DFT results

Q: What does SCAN give for ReO3-type ScF3?
A: The ΔEf is -4.3 eV atom⁻¹.
Experimentally, it has a formation enthalpy of -1629.2 kJ/mol (298 K).

Task: estimate the G0W0 from HSE06 result for orthorhombic InLaO3 in Pnma (using the r²SCAN-relaxed structure).
Answer: calculated Eg (direct) 5.13 eV

Task: estimate the r2SCAN+rVV10 with independent particles and HSE06's gap, at long wavelengths result for orthorhombic PbCsBr3 in Pnma (cell and ions relaxed in r2SCAN+rVV10).
Answer: real part of the refractive index 2.04 and Δn 0.0444

Task: estimate the B3LYP result for CdSiP2 in I-42d.
Answer: orientation-averaged shear modulus G 44.2 GPa, tensile modulus (isotropic) 111 GPa, ν (polycrystalline) 0.253, elastic constant C11 120 GPa, elastic constant C12 49.8 GPa and elastic constant C13 56.5 GPa

Q: What does CAM-B3LYP give for α-CoI2 (geometry from r2SCAN+U with rVV10 dispersion)?
A: The calculated Eg is 5.5 eV.

Task: estimate the HSE06 hybrid DFT result for chalcopyrite InAgSe2 in I-42d.
Answer: cell volume per atom 28 Å³ per atom
In the lab, it shows a volume of 27.27 Å³/atom (diffraction).

Q: What does LAK give for pyrite-type PtSb2 in Pa-3?
A: The ΔEf is -0.5 eV atom⁻¹.
As measured, PtSb2 (Pa-3) has a formation enthalpy of -159.6 kJ/mol (powder, high-temperature direct synthesis calorimetry).

Q: What does vdW-DF3-opt2 give for pyrite-type NiS2 in Pa-3 (remark: in its own antiferromagnetic order)?
A: The magnetic moment is 0.0 μB/atom.

Task: estimate the optB88-vdW result for Sc5Si3 in P63/mcm.
Answer: cell volume per atom 20 Å³ per atom

Q: What does revPBE give for chalcopyrite CdSiAs2?
A: The cell volume per atom is 25 Å³ per atom.

Task: estimate the r2SCAN meta-GGA result for corundum-type Ti2O3 in R-3c.
Answer: lattice parameter a 5.097 angstrom and c-axis lattice parameter 13.752 angstrom
Experiment gives Ti2O3 (R-3c) a = 5.148, c = 13.63 Å (corundum type).

Q: What does HSE06 hybrid DFT give for CdCl2 in R-3m?
A: The ΔEf is -1.2 eV atom⁻¹.
In the lab, it shows a formation enthalpy of -389 kJ/mol (298 K).